Computed values

ZrSb2 [I4/mcm] / r2SCAN / V/N 24.4 Å3/atom [experiment: ZrSb2 (Pnnm): volume = 24.13 Å³/atom (diffraction)]
monoclinic IrBi2O6 [Pc, monoclinic] / HSE06 / calculated minimum direct band gap 0.91 eV